At the MACE-MPA-0 (machine-learned potential) level, PbSnHfNbO6 [F-43m] shows a V/N of 14.0 Å3/atom.
According to DFT-PBE, B1 niobium carbide has a V/N of 11.4 Å3/atom. Experimentally, NbC (Fm-3m) has a volume of 11.16 Å³/atom (diffraction).
At the MACE-MPA-0 (machine-learned potential) level, Co₃Cu₂ [C2/m, monoclinic] shows a V/N of 11.4 Å3/atom.
According to DFT-PBE, Pb₄SnSeTe₄ [Imm2, orthorhombic] has a V/N of 33.9 Å3/atom.
According to DFT (LDA), rock-salt scandium monoselenide [Fm-3m, cubic] has a V/N of 19.1 Å3/atom. When it is measured, the volume is 20.09 Å³/atom (diffraction).
At the CHGNet 0.3.0 (machine-learned potential) level, ScTaV₂Re₂ [Imm2, orthorhombic] (at 8 GPa) shows a V/N of 15.7 Å3/atom.
At the PBE+D3 level, BiSb₃Te₆ [R3m, rhombohedral] (-1.2% uniaxial strain along [1-100]) shows a V/N of 33.4 Å3/atom.
According to GFN1-xTB (tight binding), Co2NiSi6 [I4/mmm] (+1% biaxial strain in the (100) plane) has a V/N of 14.1 Å3/atom.
According to PET-MAD-S 1.6 (machine-learned potential), MgHgZn₃Se₅ [R3m, rhombohedral] has a V/N of 24.8 Å3/atom.
At the DFT-PBEsol level, La₂BiO₂ [I4/mmm, tetragonal] shows a V/N of 22.8 Å3/atom.
According to DFT-r2SCAN, hcp Mg [P63/mmc] (-1.5% biaxial strain in the (10-10) plane) has a V/N of 21.9 Å3/atom. Measurements on unstrained Mg (P63/mmc) find a volume of 23.24 Å³/atom (diffraction).
According to DFT-PBEsol, MgAg₂ [Immm, orthorhombic] has a V/N of 17.2 Å3/atom.
At the PET-MAD-S 1.6 (machine-learned potential) level, Cd2HgSeTe2 [P3m1] (-0.75% biaxial strain in the (0001) plane) shows a V/N of 33.0 Å3/atom.
At the EAM (force field) level, palladium (Pd) (at 7.5 GPa) shows a V/N of 14.2 Å3/atom. In experiments on Pd (Fm-3m) at ambient pressure, the volume is 14.71 Å³/atom (diffraction).
According to DFT-r2SCAN, InAl₂GaO₆ [R3, rhombohedral] (+3% biaxial strain in the (0001) plane) has a V/N of 10.1 Å3/atom.
At the PET-OMat-S+D3(BJ) (machine-learned potential) level, HfPtSi [Pnma, orthorhombic] shows a V/N of 15.7 Å3/atom. Experimentally, HfPtSi (Pnma) has a volume of 15.91 Å³/atom (diffraction).